DFT results

With vdW-DF-C09, we obtain for a neutral silicon-site vacancy in Ge2SiN4 in I-42d (28-atom cell) a total spin magnetic moment of the cell of 4 μB and a largest local magnetic moment (spin contribution) of 0.616 μB.
Calculations on WGeSi in Amm2 with MACE-MPA-0 (machine-learned potential) yield a formation enthalpy of -0.15 eV/atom.
With PBEsol, we obtain for ordered Hf0.5Zr0.5O2(100) in P21 (10.1 Å film) a mean nearest-neighbor separation of 2.051 Å, a film thickness t from the outermost nuclear positions of 9.250 Å and a minimum interatomic distance of 1.957 Å.
Calculations on a neutral carbon-on-nitrogen antisite in TiW2CN2 in P-6m2 (24-atom cell, from the pure elements) with PBEsol yield an E_f of 1.71 eV.
With LDA, we obtain for the neutral fluorine interstitial in ordered W0.25Mo0.75Se2 in P-6m2 (36-atom cell, from the pure elements) (remark: doubtful: it includes the strain energy of another functional's geometry) an E_f of 1.23 eV.
With LDA, we obtain for a two-dimensional (2D) nanosheet of CdSn5O6 in Pm (1 layer) (remark: doubtful: it includes the strain energy of another functional's geometry) a formation enthalpy of -1.16 eV/atom.
Calculations on a neutral Ge vacancy (site 4 of 5) in Ge5SiN8 in Pm (28-atom cell) with r2SCAN yield a total spin magnetic moment of the cell of 4 μB and a largest local magnetic moment (spin contribution) of 0.871 μB.
Calculations on AgP2BiSe6 in P21 with r²SCAN+rVV10 (remark: doubtful) yield an electron band mass of 1.01 m_e.
With LDA, we obtain for ordered Ga0.6Al0.4As(100) in Imm2 (6.1 Å film) an EA of 4.90 eV.
With r²SCAN+D3(BJ), we obtain for W2TiVS5Te3 in Cm a formation enthalpy of -0.77 eV/atom.
With PBE, we obtain for NiCu2(110) in Fm-3m (11.4 Å film) a work function Φ of 4.78 eV.
With HSE06, we obtain for a two-dimensional (2D) nanosheet of As2Te3 in C2/m (3 layers) (remark: doubtful: the step to a band edge, which was taken from another method's bands, may not hold here) a calculated E_g^dir of 0.902 eV. When bulk As2Te3 (C2/m) is measured, the band gap is 1.0 eV (298 K).
With PBEsol, we obtain for the (010) surface of BaAsBr in Cc (9.8 Å film) (remark: doubtful: the cells may differ in a second way, such as a distortion that only some of them made, so their differences needn't come from the stated change) a mean nearest-neighbor separation of 2.843 Å, a film thickness t from the outermost nuclear positions of 9.288 Å and a minimum interatomic distance of 2.278 Å.
With PBE, we obtain for a neutral hafnium-site vacancy in HfNbC2 in Pmmn (32-atom cell, from the pure elements) an E_f of 6.64 eV.
With BLYP, we obtain for a neutral Ge-on-Si antisite in Si4GeC3 in P-43m (32-atom cell, from the pure elements) (remark: doubtful: it includes the strain energy of another functional's geometry) an E_f of 1.14 eV.
Calculations on a silicon substitutional on gallium (site 3 of 3) in Ti3Mo3Ga4 in Amm2 (12.5% Si) with PW91 yield an electronic density of states near the Fermi level (within about 0.4 eV) of 0.474 states/eV per atom.
With PW91, we obtain for CdInAlO4 in R3m (remark: doubtful: it includes the strain energy of another functional's geometry) a formation enthalpy of -1.89 eV/atom.
Calculations on a tungsten substitutional on vanadium in VTaC2 in R-3m (25% W) with PBE+rVV10L yield an electronic density of states near the Fermi level (within about 0.4 eV) of 0.404 states/eV per atom.
Calculations on zinc-blende GaP(110) (7.7 Å film) with LDA yield a calculated band-gap energy of 1.10 eV. Measurements on bulk GaP (F-43m) find a band gap of 2.26 eV (300 K).
Calculations on SrCu2Sb2(100) in P4/nmm (9.2 Å film) with vdW-DF yield an electronic density of states near the Fermi level (within about 0.2 eV) of 0.480 states/eV per atom.
With LDA, we obtain for TiNiGe2(100) in Pmn21 (9.7 Å film) a work function Φ of 4.53 eV.
Calculations on ordered NaMgSb0.25P0.75 in Cm with r2SCAN yield an electron band mass of 0.17 m_e.
With PBEsol, we obtain for MgSn2O3(010) in P21/m (4.0 Å film) an EA of 2.45 eV.
With PET-OMAD-S (machine-learned potential), we obtain for neutral interstitial gold in AuAg in P-6m2 (36-atom cell, Ag-rich) an E_f of 4.37 eV.
Calculations on InGaNAs(11-20) in P3m1 (7.4 Å film) with PBEsol (remark: doubtful: it includes the strain energy of another functional's geometry) yield a specific surface energy of 0.00 J/m².
Calculations on NbW3Ti2C6(010) in C2/m (9.2 Å film) with PBEsol yield a work function Φ of 4.39 eV.
Calculations on YNbO4(001) in P2/c (8.0 Å film) with HSE06@PBE yield a calculated E_g^dir of 5.677 eV. Measurements on YNbO4 (C2/c) find an optical gap of 4.4 eV (at an unstated temperature, from Tauc plots of transmittance, on a single crystal).
Calculations on ordered Sr0.6Ca0.4O(010) in C2/m (7.0 Å film) with LDA yield an EA of 1.57 eV.
Calculations on the (11-20) surface of WAlN2 in P3m1 (7.4 Å film) with rSCAN yield an electronic density of states near the Fermi level (within about 0.2 eV) of 0.141 states/eV per atom.
Calculations on a neutral zinc-site vacancy in ZnGeN2 in R3m (under -0.8% of biaxial strain in the (0001) plane (on the ordered crystal's own axes), 28-atom cell) with PBE (remark: doubtful) yield a total spin magnetic moment of the cell of 0.221 μB and a largest local magnetic moment (spin contribution) of 0.044 μB.
Calculations on a neutral platinum-site vacancy in RhPtAl2 in P4/mmm (under -2.25% of biaxial strain in the (001) plane, 32-atom cell) with PBEsol yield a mean radial displacement of the defect's first coordination shell (positive outward) of -0.082 Å and a maximum host-atom displacement of 0.082 Å.
With PBE+D3(BJ), we obtain for a sheet of GaTe in R3m (4 layers) a cleaving energy of 0.32 J/m².